Calculated properties

| Crystal | Symmetry | Case | measured | Functional | Calculated band gap [eV] |
|---|---|---|---|---|---|
| α-GeSe | Pnma | sheet, 4 layers | GeSe (Pnma): band gap = 1.26 eV (nanostructure, 4 layers, diffuse reflectance) | HSE06@PBE | 1.4 |